| crystal | space group | system | experimental value | method | remark | result |
|---|---|---|---|---|---|---|
| Ni3In | P63/mmc | at 16 GPa | - | PBEsol | - | N(E) within ~0.2 eV of EF 1.127 states/eV per atom; spin polarisation in the vicinity of the Fermi level -30.27 %; largest local magnetic moment (spin contribution) 0.141 Bohr magnetons |
| ZnPd2In | Fm-3m | - | - | vdW-DF-cx | - | N(E) within ~0.2 eV of EF 0.361 states/eV per atom; average electron speed at the Fermi level 9.921 10⁵ m/s; shear modulus (VRH average) 21.86 GPa; Young's modulus (Voigt–Reuss–Hill average) 62.40 GPa; stiffness matrix element C11 146.7 GPa; stiffness matrix element C12 140.4 GPa |
| Co3Ni2 | #123 | - | - | vdW-DF-cx | - | N(E) within ~0.2 eV of EF 1.155 states/eV per atom; spin polarisation in the vicinity of the Fermi level -72.96 %; largest local magnetic moment (spin contribution) 1.667 Bohr magnetons |
| CoPd | #166 | - | CoPd (alloy, Fm-3m): ordered moment 2 μB (for Co, neutron diffuse scattering) | MN15-L | - | N(E) within ~0.2 eV of EF 0.894 states/eV per atom; average electron speed at the Fermi level 4.130 10⁵ m/s; spin polarisation in the vicinity of the Fermi level -75.44 %; largest local magnetic moment (spin contribution) 2.210 Bohr magnetons |
| S3SeSn3Te2 | #156 | - | - | SCAN | - | N(E) within ~0.2 eV of EF 0.232 states/eV per atom |
| WCl3 | Pm-3m | - | - | r2SCAN | doubtful: a missing or small moment may come from starting with too little spin, or none | N(E) within ~0.2 eV of EF 0.941 states/eV per atom; average electron speed at the Fermi level 4.404 10⁵ m/s |
| Fe3Pt | #71 | - | Fe3Pt (Cu3Au type, Pm-3m): ordered moment 2.7 μB (for Fe, 4.2 K, atomically ordered) | PBEsol+SOC | - | N(E) within ~0.2 eV of EF 0.797 states/eV per atom; largest local magnetic moment (spin contribution) 2.671 Bohr magnetons; maximum absolute site-resolved orbital moment m_orb 0.092 Bohr magnetons |
| HfMgPtZn | #131 | ε_biax = +1.2% in the (001) plane | - | mBEEF | - | N(E) within ~0.2 eV of EF 0.441 states/eV per atom; strain energy per atom 1.164 meV atom⁻¹; average in-plane normal stress (+ tensile, − compressive) 0.823 GPa |